DFT results

crystal  symmetry  system  functional  remark  result  experimental value
InGaSb2  P4/mmm  -  MACE-MPA-0 (machine-learned potential)  without LO-TO splitting  maximum zone-center phonon frequency (no LO-TO splitting) 121 cm-1  -
TaV2CN2  P3m1, No. 156  -  DFT-PBEsol  -  ΔHf -0.9 eV/atom  -
Mo2AsB  P-6m2, No. 187  -  DFT-PBEsol  -  density of states within about 0.2 eV of the Fermi energy 0.378 states/eV per atom; average electron speed at the Fermi level 4.347 10⁵ m/s; VRH shear modulus G 138.4 GPa; Hill-averaged Young's modulus 348.3 GPa; C11 349.9 GPa; C12 144.1 GPa  -
w-BN  P63mc  -0.8% biaxial strain in the (11-20) plane  DFT-PBEsol  -  cell length a 2.528 Å; lattice constant c 4.172 Å; volumetric mass density 3.552 g/cc; mean distance to the closest neighbouring atom 1.549 Å; shortest center-to-vertex distance in the B coordination polyhedron 1.549 Å; longest B bond length in the first coordination shell 1.562 Å  unstrained BN (wurtzite, P63mc): a = 2.55, c = 4.213 Å (after annealing), density 3.48 g/cm³ (300 K)
zinc-blende CdTe  F-43m, No. 216  -  DFT-PBE  doubtful  static εr 13  static permittivity 10.2 (zincblende, 300 K)
Sc2SeN  P4/mmm, No. 123  -  DFT-PBE  doubtful  density of states within about 0.4 eV of the Fermi energy 0.317 states/eV per atom  -
defect chalcopyrite ZnGa2S4  I-4, No. 82  -  DFT-PBEsol  without LO-TO splitting  maximum zone-center phonon frequency (no LO-TO splitting) 362 cm-1  -
A15 Mo3Si  Pm-3n, No. 223  -  PET-OMAD-S (machine-learned potential)  without LO-TO splitting  maximum zone-center phonon frequency (no LO-TO splitting) 340 cm-1  -
TaVN2  P-6m2  -  rVV10  -  density of states within about 0.2 eV of the Fermi energy 0.084 states/eV per atom  -
2H-SiC  P6_3mc, No. 186  initialized in the wurtzite phase  PET-MAD-S 1.6+D3(BJ) (machine-learned potential)  -  ΔE relative to the ZB phase 13.01 meV atom⁻¹  -
chalcopyrite NaPN2  -  -  HSE06@PBE  -  calculated bandgap energy 6.1 eV  -
LaAgSb2  P4/nmm, No. 129  -  DFT-PBEsol  -  C44 39.32 GPa; Poisson's ratio from the Hill-averaged bulk and shear moduli 0.284; polycrystalline longitudinal elastic wave velocity vl 3.848 km s⁻¹; polycrystalline transverse sound velocity 2.114 km s⁻¹; Debye temperature from elastic constants 238.4 K  Debye temperature 260 K (layered tetragonal Sb-square-net structure, single crystal, calorimetric, relaxation calorimetry)
ordered Sn0.25Si0.75  P3m1, No. 156  under biaxial strain of +2% in the (0001) plane, other dimensions fixed  GFN1-xTB (tight binding)  -  ΔE vs. the undeformed cell 9.212 meV atom⁻¹; ⟨σ∥⟩ (tension positive) 2.917 GPa  -
LiAsCl6  R-3  -  DFT-PBEsol  doubtful  static εr 15  -
tetragonal SrC2  I4/mmm  -  DFT-PBEsol  -  hole eff. mass (directional harmonic avg.) 2.666 m0; C11 89.39 GPa; C12 32.32 GPa; C13 15.06 GPa; C33 193.9 GPa  -
Ta3W3Al2  R32, No. 155  -  PET-OMAD-S (machine-learned potential)  without LO-TO splitting  maximum zone-center phonon frequency (no LO-TO splitting) 313 cm-1  -